Simulation summary

According to HLE17, neutral Zn on the Mg site (next to 2 Zn) in SrMg$_4$Zn in Pmma (24 atoms per supercell) has an electronic density of states near the Fermi level (within about 0.4 eV) of 0.504 states/eV per atom.
At the r²SCAN+SOC level, neutral Cs on the K site in Cs$_2$K$_2$CdP$_2$ in R$\bar{3}$m (49-site supercell, all Δμ = 0 relative to the elemental phases) (remark: doubtful: it includes the strain energy of another functional's geometry) shows a ΔE$_f$ of 0.00 eV.
In the lab, K2AgSb (C2221) shows a volume of 33.97 Å³/atom (diffraction). According to DFT-LDA, K$_2$AgSb in Cmcm has a mean atomic volume of 30.6 Å3/atom.
At the optB88-vdW level, Zn substituting for Ga (site 1 of 3) in Ga3Al5N7As in Cm (1 in 6) (remark: doubtful: it includes the strain energy of another functional's geometry) shows an energy of substitution of -0.13 eV.
According to GGA-PBEsol, the (110) surface of W4Mo4Cr in Fmmm (8.0 Å film) has an E$_{vac}$ − E$_F$ of 4.15 eV.
At the HSE level, the neutral H vacancy in a sheet of LuHCl (24-site supercell, all Δμ = 0 relative to the elemental phases) (remark: doubtful: it includes the strain energy of another functional's geometry) shows a ΔE$_f$ of 0.69 eV.
According to optB88-vdW, the (010) surface of CrCo5 in Cm (6.2 Å film) (remark: doubtful) has an electronic density of states near the Fermi level (within about 0.2 eV) of 1.386 states/eV per atom.
At the r²SCAN+D3(BJ)-ATM+SOC level, C-site Si in Nb$_3$Mo$_3$CN$_5$ in P3m1 (1 out of 4) shows an electronic density of states near the Fermi level (within about 0.4 eV) of 0.433 states/eV per atom.
At the rev-vdW-DF2 level, a two-dimensional (2D) nanosheet of ordered GaSe$_{0.5}$S$_{0.5}$ in P$\bar{3}$m1 (2 ML) shows a conduction band minimum below the vacuum level of 4.38 eV.
At the r²SCAN+SOC level, ScIn$_2$Al$_2$N$_5$ in Cm (remark: doubtful) shows a m$_h$* (harmonic average over directions) of 1.443 m0.
At the GGA-PBEsol level, the (11-20) surface of Ba4PdCuZn2 in P-6m2 (6.7 Å film) shows a theoretical VBM–CBM gap of 0.00 eV.
According to HSE, AuGaS$_2$ in R$\bar{3}$m has a ΔH$_f$ of -0.48 eV per atom.